Simulation summary

Within DFT-PBEsol, the vanadium cobalt silicide VCoSi (#166) is found to have a volume of 13.2 Å³ per atom. As measured, VCoSi (Pnma) has a volume of 12.23 Å³/atom (293 K, diffraction).
Within SG4, the yttrium germanide Y₃Ge₄ (#63) is found to have a density of states within about 0.4 eV of the Fermi level of 0.342 states/eV per atom.
The (112̄0) face of AgSr₂O₂Br (#166) (8.0 Å thick layer) was studied in DFT-PBEsol, where its electron affinity equals 1.74 eV.
The (100) surface of MgAuZn2 (I-4m2) (8.1 Å film) was studied in AM05, where its work function equals 3.67 eV.
The neutral V_Te defect in MoSeTe (#186) (24 atoms per supercell) was studied in r²SCAN+rVV10, where its mean outward shift of the defect site's first shell of neighbours equals -0.068 Å and its largest shift of a host atom equals 0.082 Å.
The neutral V_Ge defect in Ti₃GeO₈ (#115) (48 atoms per supercell) was studied in DFT-r2SCAN, where its net spin moment of the cell equals 4 μB and its largest spin moment on one atom equals 0.776 μB.
The O_F defect in silver trifluoride (#204) (1 in every 24 substituted) was studied in DFT-r2SCAN, where its substitution energy equals 3.07 eV.
Within DFT-r2SCAN, the (0 0 1) face of Rh-In compound Rh₅In₆ (#71) (20.3 Å thick layer) is found to have a work function of 4.46 eV.
Within PET-MAD-S 1.6+D3(BJ) (machine-learned potential), a sheet of CdBr2 (P63mc) (1 layer) is found to have a cleavage energy of 0.23 J/m².
Within DFT-PBEsol, a neutral Mg-on-Gd antisite in Mg3Gd (Fm-3m) (32-atom cell, Mg-rich) (remark: not the ground state) is found to have a formation energy of 0.21 eV.
The (0 1 0) face of Ni-Cu compound Ni₃Cu (#12) (3.7 Å thick layer) was studied in DFT-PBEsol, where its density of states within about 0.2 eV of the Fermi level equals 1.400 states/eV per atom, its spin polarisation near the Fermi level equals -70.32 % and its largest spin moment on one atom equals 0.742 μB.
The Mn_Pt defect in B20 AlPt (1 in every 16 substituted) was studied in DFT-PBEsol, where its substitution energy equals 2.10 eV.
Within r²SCAN+D3(BJ), a nanosheet of zirconium titanium telluride ZrTi₃Te₈ (#166) (3-layer slab) (remark: doubtful) is found to have a density of states within about 0.2 eV of the Fermi level of 0.300 states/eV per atom.
The Co_Ir defect in Ir-Rh compound IrRh₇ (#225) (1 in every 4 substituted) was studied in DFT-r2SCAN (remark: doubtful), where its net spin moment of the cell equals 2.146 μB.
The neutral Se_Ga defect in gallium(III) selenide (#109) (40 atoms per supercell) was studied in r²SCAN+rVV10, where its net spin moment of the cell equals 1 μB and its largest spin moment on one atom equals 0.333 μB.
The (1 0 0) face of PrSF (#129) (3.9 Å thick layer) was studied in DFT-r2SCAN, where its magnetic moment equals 0.67 μB per atom.